Task: estimate the MACE-MPA-0+D3(BJ) (machine-learned potential) result for ordered Cd₀.₂₅Zn₀.₇₅O [R3̄m].
Answer: heat of formation -1.39 eV atom⁻¹

Task: estimate the DFT (r2SCAN) result for HfCu₃Se₂S₂ [Cmm2].
Answer: mean nearest-neighbour (NN) distance of selenium for a coordination number of 4 2.511 Å

Q: What does DFT (PBEsol) give for ordered PbSe₀.₅Te₀.₅ [I4̄2d]?
A: The theoretical energy band gap is 0.45 eV.
Experiment gives PbSe0.5Te0.5 (alloy, Fm-3m) a band gap of 0.3 eV (300 K, optical gap).

Task: estimate the hybrid DFT (HSE06) result for Y2Sc3In2N7 [R3m] (-1.5% biaxial strain in the (0001) plane) (remark: without LO-TO splitting).
Answer: ω_max(Γ) 661 1/cm

Q: What does DFT (PBEsol) give for Zn6SSeTe4 [P3m1]?
A: The heat of formation is -0.47 eV atom⁻¹.

Task: estimate the DFT (PBEsol) result for Na₂InAlSeS₃ [P1] (remark: without LO-TO splitting).
Answer: ω_max(Γ) 442 1/cm

Q: What does DFT (PBEsol) give for AgSn₂Sb [R3m]?
A: The cell volume per atom is 26.0 A^3/atom.

Task: estimate the GFN1-xTB (tight binding) result for ordered Sn₀.₃₇₅Ge₀.₂₅Si₀.₃₇₅ [P3m1].
Answer: elastic tensor component C44 16.94 GPa, Poisson's ratio ν_H in the Hill approximation 0.360, empirically estimated Vickers hardness 2.773 GPa, isotropic aggregate V_P 4.265 km/s, transverse wave speed c_T in a polycrystalline solid 1.994 km/s and Debye temperature from elastic constants 224.7 K

Q: What does TASK give for 10H-ZnS [P63mc] (-2.4% biaxial strain in the (0001) plane, other dimensions held)?
A: The theoretical energy band gap is 4.02 eV.
In experiments on unstrained ZnS (zincblende, F-43m), the band gap is 3.8 eV (direct).

Q: What does DFT (PBEsol) give for cinnabar CdTe (biaxially strained by +2.4% in the (101̄0) plane, cell otherwise fixed)?
A: The min. optical phonon freq. at Γ (imag. as negative) is 20.48 1/cm.

Q: What does TPSS give for CaLuZn₄ [F4̄3m] (remark: doubtful: it includes the strain energy of another functional's geometry)?
A: The heat of formation is -0.30 eV atom⁻¹.

Task: estimate the MACE-MPA-0 (machine-learned potential) result for KAlGe [P6̄m2].
Answer: heat of formation -0.15 eV atom⁻¹

Task: estimate the MACE-MPA-0 (machine-learned potential) result for Mg₄S₂SeTe [I4̄2m].
Answer: compression modulus 48 GPa

Q: What does SevenNet-0 (machine-learned potential) give for Zr₂TiHfN₄ [I4/mmm]?
A: The min. optical phonon freq. at Γ (imag. as negative) is 83.64 1/cm.

Task: estimate the PET-OMat-S+D3(BJ) (machine-learned potential) result for Cs₂Na₂HgAs₂ [R3̄m].
Answer: min. optical phonon freq. at Γ (imag. as negative) 26.26 1/cm

Q: What does DFT (r2SCAN) give for TiNb₄AlC₂ [P6̄m2]?
A: The D(E) averaged from about 0.2 eV below to about 0.2 eV above E_F is 0.745 states/eV per atom.

Q: What does SCAN give for Zr₆Si₂Al [P6̄2m] (cell parameters taken from Zr₆Ga₂Al)?
A: The D(E) averaged from about 0.2 eV below to about 0.2 eV above E_F is 1.042 states/eV per atom.

Task: estimate the DFT (PBEsol) result for CdZn2WAs4 [I-42m].
Answer: elastic tensor component C33 84.19 GPa, elastic tensor component C44 15.12 GPa, Poisson's ratio ν_H in the Hill approximation 0.391, isotropic aggregate V_P 3.671 km/s, transverse wave speed c_T in a polycrystalline solid 1.555 km/s and Debye temperature from elastic constants 182.6 K

Q: What does PET-OMat-S (machine-learned potential) give for Ta₅Rh [Cmmm]?
A: The cell volume per atom is 17.5 A^3/atom.

Q: What does DFT (r2SCAN) give for GaAlBP3 [Imm2]?
A: The cell volume per atom is 17.3 A^3/atom.

Task: estimate the PBEsol+U result for SrCaMo₂O₈ [I4̄].
Answer: average ε_∞ 3.834, static refractive index n(0) averaged over directions 1.958 and birefringence Δn (n_e − n_o) 0.007

Task: estimate the DFT (r2SCAN) result for KLiPdCl6 [P312] (-1.6% biaxial strain in the (11-20) plane).
Answer: strain energy 1.056 meV per atom and ⟨σ_∥⟩ (tension positive) -0.395 GPa

Q: What does MN15-L give for 2H β-GaSe?
A: The theoretical energy band gap is 1.62 eV.
In experiments on it, the band gap is 2.09 eV (hexagonal).

Q: What does DFT (r2SCAN) give for NbCoNiAl [F4̄3m] (under 1.5 GPa)?
A: The cell volume per atom is 13.1 A^3/atom.